DFT results

Within BEEF-vdW, the (100) ordered Ba0.5Sr0.5Au2 surface (Immm) (4.7 Å film) (remark: doubtful) is found to have a work function of 3.87 eV.

Within PET-MAD-S 1.6 (machine-learned potential), Cu4ScInAl2Se8 (Amm2) is found to have a bulk modulus of 64 GPa.

Within HSE, a V_Sc (q = 0) center (12-fold site) in Y2Sc2O (P4/mmm) (30-atom cell, from the pure elements) (remark: doubtful: it includes the strain energy of another functional's geometry) is found to have an E_form of 1.89 eV.

the (010) LiFeAl2O6 surface (C2/m) (8.4 Å film) was studied in GGA-PBEsol (remark: not the ground state), where its E_surf equals 1.45 J m⁻².

Within r2SCAN+D3(BJ), a Br_I center (next to 1 Ca and 2 Cd) in CaCdI4 (C2/m) (1 in 24) is found to have an a of 15.89 Å, a cell parameter along the b axis of 4.348 Å, a unit cell dimension c of 7.535 Å, an average distance from the dopant site to its 3 nearest neighbors of 2.885 Å and a relative change in mean atomic volume of -0.581 %.

Within SevenNet-l3i5 (machine-learned potential), a V_Ca (q = 0) center (site 3 of 3) in Ca5Mg4Y (P4/mmm) (40-atom cell, from the pure elements) is found to have an E_form of 0.98 eV.

the (110) Ta5W4Al surface (P4/mmm) (6.9 Å film) was studied in HSE12s, where its work function equals 5.00 eV.

CaPt3P (I4mm) was studied in GGA-PBEsol, where its DOS near E_F (about ±0.2 eV) equals 0.557 states/eV per atom, its isotropic shear modulus μ (Hill approximation) equals 58.50 GPa, its Young's modulus (Voigt–Reuss–Hill average) equals 157.0 GPa, its elastic stiffness coefficient c11 equals 212.2 GPa, its elastic stiffness coefficient c12 equals 131.8 GPa and its elastic stiffness coefficient c13 equals 132.6 GPa.

Within r²SCAN, a V_Y (q = 0) center in Y2AgAl8 (P4/mmm) (33-atom cell) is found to have a mean radial shift ⟨Δr⟩ of the defect's first neighbours (negative if inward) of -0.141 Å and a displacement d_max of the most displaced host atom of 0.196 Å.

A (110) film of Hf2Au3Cu (about 7 Å thick, with Ag for the outermost Au) was studied in r²SCAN, where its DOS near E_F (about ±0.2 eV) equals 0.625 states/eV per atom.

Within GGA-PBEsol, the (100) surface of CsCu2Cl2I (P21/m) (7.1 Å film) is found to have a calculated energy gap of 2.13 eV.

Within TASK, Cl substituting for Se (next to 3 Ti) in TiSn2S2Se4 (P-3m1) (1 in 16) is found to have a largest on-site spin moment of 0.377 μB.

A neutral Ti vacancy in TiWRu3Co3 (P4mm) (32-atom cell, from the pure elements) was studied in HSE (remark: doubtful: it includes the strain energy of another functional's geometry), where its E_form equals 5.15 eV.

CsYZnTe3 (Cmcm) was studied in r²SCAN, where its a equals 4.421 Å, its cell parameter along the b axis equals 17.10 Å and its unit cell dimension c equals 11.73 Å. Experiment gives it a = 4.386, b = 16.712, c = 11.61 Å (153 K, diffraction, on the paper's own axes).

Within HSE, the (11-20) ZnSiO3 surface (R3m) (11.0 Å film) is found to have a CBM depth below vacuum of 3.46 eV.

A sheet of InSiTe3 (P-31m) (1 layer) was studied in HSE12s, where its CBM depth below vacuum equals 4.27 eV.

Within PET-MAD-S 1.6 (machine-learned potential), the (100) TaNb10 surface (C2/m) (16.2 Å film) is found to have an E_surf of 2.39 J m⁻².

Within r²SCAN, LiMgN (F-43m) is found to have a calculated width of the largest electronic gap close to E_F of 3.028 eV and a calculated HOMO-LUMO energy gap ΔE_HL of 3.028 eV. Experimentally, LiMgN (alloy, Fm-3m) has a band gap of 3.2 eV (photoacoustic spectroscopy).

A Se_Te center in Nb5Te (C2/m) (1 in 4) was studied in GGA-PBEsol, where its substitution energy E_sub equals -0.23 eV.

In3Ga4PAs6 (Cm) was studied in SevenNet-l3i5 (machine-learned potential), where its bulk modulus equals 55 GPa.

Within rSCAN, In substituting for Sn in SnGe4 (C2/m) (1 in 6) is found to have a DOS near E_F (about ±0.4 eV) of 0.100 states/eV per atom.

An O_F center (next to 2 Li and 2 Mn) in Li2MnF5 (P-1) (1 in 20) was studied in HSE, where its a equals 10.06 Å, its cell parameter along the b axis equals 4.932 Å, its unit cell dimension c equals 7.282 Å, its average distance from the dopant site to its 4 nearest neighbors equals 1.998 Å and its relative change in mean atomic volume equals -2.271 %.

Within r2SCAN+SOC, a Ta_Nb center in ZrNbRuC (P-6m2) (1 in 8) (remark: doubtful: it includes the strain energy of another functional's geometry) is found to have a substitution energy E_sub of -0.19 eV.

MoRh2Cu (I4/mmm) was studied in GGA-PBEsol (remark: without LO-TO splitting), where its highest phonon wavenumber at q = 0 (without LO–TO splitting) equals 223 cm^-1.